DFT results

We ran HSE06 on the InAl2PSb2(11-20) surface (space group P3m1) (slab thickness = 4.3 Å) and found that its calculated band-gap energy is 2.25 eV.
We ran HSE06+D3(BJ) on AsS (space group C2/m) (remark: doubtful) and found that its calculated band-gap energy is 0.61 eV. Measurements on AsS (P21/c) find a band gap of 2.4 eV (single crystal, photoconductivity threshold).
We ran r²SCAN on the (110) surface plane of strontium yttrium telluride (Sr4YTe5) (space group I4/m) (slab thickness = 21.7 Å) and found that its calculated band-gap energy is 0.00 eV.
We ran LDA on Sc6SnGeS4 (space group C2/m) and found that its calculated band-gap energy is 0.00 eV.
We ran r²SCAN+D3(BJ) on barium silver gold fluoride (BaAgAuF12) (space group Pmm2) and found that its calculated band-gap energy is 0.94 eV.
We ran HLE16 on Cd3BPO7 (space group Cm) and found that its calculated band-gap energy is 3.85 eV.
We ran HISS on B1 CdTe and found that its calculated band-gap energy is 0.00 eV. Experiment gives CdTe (F-43m) a band gap of 1.5 eV (single crystal, 300 K, photoacoustic absorption edge).
When intermetallic Hf2Zn2Ga (space group P4/mbm) is calculated with r²SCAN, the calculated band-gap energy is 0.00 eV.
When the (100) surface plane of barium scandium silicide (BaScSi) (space group P4/nmm) (slab thickness = 9.5 Å) is calculated with TM, the calculated band-gap energy is 0.00 eV.
When the (010) surface plane of cesium strontium zinc sulfide (Cs2SrZn2S4) (space group C2/m) (slab thickness = 6.1 Å) is calculated with HISS, the calculated band-gap energy is 2.03 eV.
We ran HSE06+D3 on a freestanding sheet of HfSHBr (space group R3m) (1L) and found that its calculated band-gap energy is 3.34 eV.
When the (001) surface of Ta2RuPt (space group C2/m) (14.5 Å film) is calculated with HSE06, the calculated band-gap energy is 0.00 eV.
We ran HSE06 on indium telluride (In2Te3) (space group C2/m) and found that its calculated band-gap energy is 0.00 eV. In experiments on In2Te3 (F-43m), the band gap is 1.04 eV (298 K, indirect).
We ran PBEsol on the intermetallic Sc6IrCo5(010) surface (space group Cmmm) (slab thickness = 19.7 Å) and found that its calculated band-gap energy is 0.00 eV.
When a (010) film of Tl4InI5 (about 10 Å thick) is calculated with HISS, the calculated band-gap energy is 2.61 eV.
When a freestanding sheet of InSbS (space group C2/m) (1L) is calculated with HSE06+D3, the calculated band-gap energy is 2.57 eV.
We ran HSE06 on tungsten oxide (WO3) (space group R-3c) and found that its calculated band-gap energy is 2.12 eV. As measured, WO3 (P21/c) has a band gap of 2.76 eV.
When the Ba2YO3F(100) surface (space group P4/nmm) (slab thickness = 4.3 Å) is calculated with HSE06, the calculated band-gap energy is 3.75 eV.
When the intermetallic LaPtPdIn(11-20) surface (space group P-6m2) (slab thickness = 6.9 Å) is calculated with optB88-vdW, the calculated band-gap energy is 0.00 eV.
We ran r²SCAN+D3(BJ) on the (100) surface of HfNb2TiO8 (space group Cmm2) (10.1 Å film) (remark: doubtful: the cells may differ in a second way, such as a distortion that only some of them made, so their differences needn't come from the stated change) and found that its calculated band-gap energy is 0.00 eV.
When the LaYGeSe(11-20) surface (space group R3m) (slab thickness = 4.2 Å) is calculated with LDA, the calculated band-gap energy is 0.39 eV.
We ran LDA on the intermetallic HgSnBi2(110) surface (space group Fm-3m) (slab thickness = 13.5 Å) and found that its calculated band-gap energy is 0.00 eV.
We ran r²SCAN+SOC on the Ga2PAs(010) surface (space group P21/m) (slab thickness = 9.8 Å) and found that its calculated band-gap energy is 0.98 eV. Measurements on bulk GaP0.5As0.5 (alloy, F-43m) find a band gap of 2.05 eV.
When the intermetallic Ni3Sn2(10-11) surface (space group R-3m) (slab thickness = 13.2 Å) is calculated with HISS, the calculated band-gap energy is 0.00 eV.